DFT results

| Compound | Space group | System | experiment | Theory | Remark | Result |
|---|---|---|---|---|---|---|
| zirconium diphosphide | P6/mmm, #191 | - | - | GGA-PBEsol | - | formation enthalpy -0.47 eV/atom |
| CdSnO3 | C2/m | -3.6% biaxial strain in the (001) plane | - | GGA-PBEsol | - | longest O bond length in the first coordination shell 2.233 angstrom; relative change in the (001) interplanar spacing 5.167 % |
| HfSi2O6 | C222 | - | - | LDA | - | longest Hf bond length in the first coordination shell 1.917 angstrom |
| FePb2Se2Te | P3m1, #156 | - | - | HSE06 | - | largest single-site spin moment (m_max) 3.473 μ_B |
| Na2NbO6Ta | P4/mmm, #123 | - | - | GGA-PBE | doubtful: it includes the strain energy of another functional's geometry | formation enthalpy -2.59 eV/atom |
| AsK4PZn | R3m, #160 | +1.5% uniaxial strain along [11-20] | - | MS2 | - | theoretical smallest valence-to-conduction band gap at the same k-point 1.208 eV |
| Hg2PbP2 | P-4m2 | - | - | PET-MAD-S 1.6 (machine-learned potential) | - | Hill shear modulus 16.25 GPa; E_Hill 44.99 GPa; elastic stiffness c11 94.94 GPa; elastic stiffness c12 48.42 GPa; elastic stiffness c13 49.17 GPa; elastic stiffness c33 99.46 GPa |
| CrN2W | P-3m1, #164 | -2% uniaxial strain along [0001] | - | GGA-PBEsol | doubtful | density of electronic states g(E) within roughly 0.2 eV on either side of the Fermi level 0.638 states/eV per atom; mean Fermi speed 4.534 10⁵ m/s; strain energy Es 8.501 meV/atom; uniaxial stress (+ tensile, − compressive) -14.90 GPa |
| Si8TaW3 | Immm, #71 | - | - | PET-OMat-S (machine-learned potential) | - | V/N 13.9 Å³ per atom |
| defect chalcopyrite Al2HgS4 | - | at 2 GPa | - | GGA-PBEsol | - | effective mass of electrons 0.25 m0 |
| aluminum phosphate | I-4, #82 | - | AlPO4 (α-quartz type, P3121): Poisson's ratio 0.09 (298 K, Hill average from single-crystal constants, ultrasonic pulse), longitudinal speed of sound 5.29 km/s (298 K, Hill average from single-crystal constants, ultrasonic pulse), transverse speed of sound 3.55 km/s (298 K, Hill average from single-crystal constants, ultrasonic pulse), Debye temperature 492.5 K (298 K, from elastic constants, ultrasonic pulse) | LDA | - | elastic stiffness c33 61.45 GPa; elastic stiffness c44 16.20 GPa; Poisson's ratio νH in the Hill approximation 0.118; longitudinal wave velocity of the polycrystalline aggregate 4.484 km s⁻¹; polycrystalline shear wave velocity 2.950 km s⁻¹; ΘD (elastic) 395.2 K |
| Ga4SSe7Tl4 | Pm, #6 | - | - | HSE03 | - | theoretical Eg 0.41 eV |
| TaMo3As4 | P-6m2 | - | - | GGA-PBE | - | formation enthalpy -0.30 eV/atom |
| Be3CdS3Se | P3m1, #156 | - | - | GGA-PBEsol | - | elastic stiffness c13 42.77 GPa; elastic stiffness c33 190.5 GPa; elastic stiffness c44 32.33 GPa; Poisson's ratio νH in the Hill approximation 0.280; longitudinal wave velocity of the polycrystalline aggregate 5.900 km s⁻¹; polycrystalline shear wave velocity 3.264 km s⁻¹ |
| Au2BaCaSi2 | Pmm2, #25 | -4.5% uniaxial strain along [001] | - | GGA-PBEsol | - | longest Ca bond length in the first coordination shell 3.416 angstrom; mean ε_trans 1.901 % |
| Ni7Si4 | P-6m2, #187 | +3% biaxial strain in the (0001) plane | - | GGA-PBEsol | - | theoretical Eg 0.00 eV |
| Sn2Zr | Fddd, #70 | - | - | PET-OMAD-S (machine-learned potential) | - | V/N 22.1 Å³ per atom |
| Ge2HfO6Zr | Pmm2, #25 | - | - | r²SCAN | - | effective mass of electrons 0.50 m0 |
| Al2GaInSb4 | P-4m2, #115 | - | - | r²SCAN | - | ΘD (elastic) 258.3 K |
| YAl2GaN4 | Cmmm | +4.5% biaxial strain in the (010) plane | - | PBE0 | - | theoretical Eg 3.21 eV |
| AlN2P | Pmma, #51 | - | - | LDA | doubtful: it includes the strain energy of another functional's geometry | formation enthalpy -0.56 eV/atom |
| Rb2PdBr4 | P4/mmm | - | - | GGA-PBEsol | - | ε(0) 5.3 |
| Fe2ZrSi2 | I4/mmm | -1.2% biaxial strain in the (001) plane | - | r²SCAN | - | density of electronic states g(E) within roughly 0.2 eV on either side of the Fermi level 0.806 states/eV per atom |
| Co3Ir | Pmm2, #25 | +3% biaxial strain in the (001) plane | - | GGA-PBEsol | - | density of electronic states g(E) within roughly 0.2 eV on either side of the Fermi level 1.085 states/eV per atom; spin polarization ratio near the Fermi energy -37.76 %; largest single-site spin moment (m_max) 1.923 μ_B |
| corundum-type indium sulfide | - | +0.8% biaxial strain in the (0001) plane | unstrained In2S3 (R-3c): volume 21.83 Å³/atom (diffraction) | MACE-MPA-0 (machine-learned potential) | - | V/N 22.8 Å³ per atom |
| orthorhombic lanthanum dititanate | Cmc21, #36 | - | La2Ti2O7 (monoclinic layered perovskite, P21): density 5.78 g/cm³ (theoretical density from unit cell) | GGA-PBE | - | length of lattice vector a 3.903 angstrom; unit cell dimension b 25.84 angstrom; c-axis lattice parameter 5.672 angstrom; D_calc 5.640 g/cm^3; average nearest-neighbour interatomic distance 1.981 angstrom; minimum distance from La to its nearest neighbors 2.414 angstrom |
| galena (lead sulfide) | - | - | volume 25.86 Å³/atom (120 K, diffraction) | GGA-PBEsol | - | V/N 25.6 Å³ per atom |
| InNbO4 | Cmmm | +1% biaxial strain in the (001) plane | - | CHGNet 0.3.0 (machine-learned potential) | - | strain energy Es 1.920 meV/atom; mean in-plane stress (negative in compression) 2.341 GPa |
| H3MgSn | Cmcm, #63 | at 2 GPa | - | GGA-PBEsol | - | theoretical Eg 0.00 eV |
| N2WZr | P4/mmm, #123 | at 3 GPa | - | GGA-PBEsol | - | ΔV/V -0.909 % |
| TaRuCoTi | P4mm | - | - | PET-OMat-S (machine-learned potential) | - | incompressibility 202 GPa |
| Mo2VReS8 | P-6m2 | -1% biaxial strain in the (0001) plane | - | PBE+D3(BJ) | doubtful | density of electronic states g(E) within roughly 0.4 eV on either side of the Fermi level 0.377 states/eV per atom; largest single-site spin moment (m_max) 0.526 μ_B |